Calculated properties

fcc gold by PBEsol → density of states within about 0.2 eV of the Fermi level 0.283 states/eV per atom, mean Fermi velocity 13.41 10⁵ m/s, shear modulus (Hill average) 24.54 GPa, Young's modulus (Hill average) 70.35 GPa, elastic constant C44 36.45 GPa, transverse speed of sound in a polycrystal 1.129 km/s [experiment: shear modulus = 27 GPa, Young's modulus = 80 GPa (fcc, 298 K), C44 = 42 GPa (fcc), transverse speed of sound = 1200 m/s (293 K, hard-drawn)]
CuFe (No. 187) by PBE (remark: doubtful: it includes the strain energy of another functional's geometry) → formation energy 0.19 eV/atom [experiment: CuFe (alloy, Fm-3m): formation enthalpy = 25.99 kJ/mol (DSC heat of decomposition into Fe and Cu)]
TaTiO<sub>4</sub> (No. 65) by r2SCAN → density of states within about 0.2 eV of the Fermi level 0.467 states/eV per atom, spin polarisation near the Fermi level 74.75 %, largest spin moment on one atom 0.562 μB
Fe<sub>3</sub>Cu<sub>3</sub>Se<sub>4</sub> (No. 8) by PET-OMat-S (machine-learned potential) (remark: without LO-TO splitting) → highest zone-center phonon 242 cm-1
Al<sub>4</sub>P<sub>3</sub>As (No. 38), biaxial ε<sub>∥</sub> = -2.4%, (001) plane by PW91 → volume 20.9 Å³/atom
TlInP2 (R3m) by MACE-MPA-0 (machine-learned potential) (remark: without LO-TO splitting) → highest zone-center phonon 309 cm-1
CuAuRe2O8 (I-4) by PW91 (remark: doubtful: it includes the strain energy of another functional's geometry) → formation energy -1.09 eV/atom
Na<sub>3</sub>LiBrCl<sub>3</sub> (No. 160) by PBE → volume 29.1 Å³/atom
SnGeSc4Se4Te4, sheet by PBEsol → mean distance to the nearest neighbour 2.706 Å, height between the outermost atoms 10.98 Å, lattice constant a 3.953 Å, lattice constant b 6.836 Å, mean distance from the Sc site to its first shell of neighbours 2.739 Å
YLu<sub>3</sub>Ni<sub>4</sub>Sb<sub>4</sub> (No. 215), under 12 GPa pressure by PBEsol → calculated smallest direct gap 0.285 eV
perovskite YGaO<sub>3</sub> (No. 62) by PBEsol → lowest optical phonon at the zone centre (negative if imaginary) 101.1 cm⁻¹, mean electronic relative permittivity 4.563, long-wavelength refractive index (mean over directions) 2.136
BaPbSn2O6 (Cm) by MACE-MPA-0+D3(BJ) (machine-learned potential) → lowest optical phonon at the zone centre (negative if imaginary) -39.67 cm⁻¹
HfNb<sub>2</sub>C<sub>3</sub> (No. 12), ordered C2/m structure with 44% unlike-atom pairs by LDA (VWN) → density of states within about 0.4 eV of the Fermi level 0.325 states/eV per atom
Pb<sub>2</sub>CGe (No. 115) by optB88-vdW → density of states within about 0.2 eV of the Fermi level 0.254 states/eV per atom, shear modulus (Hill average) 18.52 GPa, Young's modulus (Hill average) 48.95 GPa, elastic constant C11 69.40 GPa, elastic constant C12 37.76 GPa, elastic constant C13 36.00 GPa
Cu2InScO4 (P-3m1) by revPBE → electron effective mass 0.49 m_e
GdZnGe (No. 194) by PBE+U → magnetic moment 0.00 μB/atom
cesium lead chloride (CsPbCl<sub>3</sub>) (No. 160), (0001)-plane biaxial strain: +1%, cell clamped out of plane by RPBE → calculated smallest direct gap 1.985 eV
pre-perovskite lead titanate (No. 87), biaxial ε<sub>∥</sub> = +1.5%, (001) plane by PBE → volume 15.6 Å³/atom [experiment: unstrained PbTiO3 (I4/m): volume = 14.65 Å³/atom (293 K, diffraction)]
In<sub>6</sub>GaAs<sub>7</sub> (No. 160) by PET-MAD-S 1.6 (machine-learned potential) → lowest optical phonon at the zone centre (negative if imaginary) 24.36 cm⁻¹
Sr<sub>4</sub>RhTaO<sub>8</sub> (No. 12) by MACE-MPA-0 (machine-learned potential) → volume 14.7 Å³/atom
Ag<sub>3</sub>In<sub>4</sub> (No. 139) by PET-OMAD-S (machine-learned potential) → volume 21.3 Å³/atom
MgCdZn2O4 (Pm) by PBE → lattice constant a 5.427 Å, lattice constant b 3.362 Å, lattice constant c 5.880 Å, density 5.131 g/cm³, mean distance to the nearest neighbour 2.019 Å, β of the conventional cell 90.22 °
Ba<sub>3</sub>HfZrO<sub>7</sub> (No. 107) by MACE-MPA-0 (machine-learned potential) → bulk modulus 123 GPa
hafnium disulfide (HfS<sub>2</sub>), freestanding sheet by r2SCAN → electron affinity 5.08 eV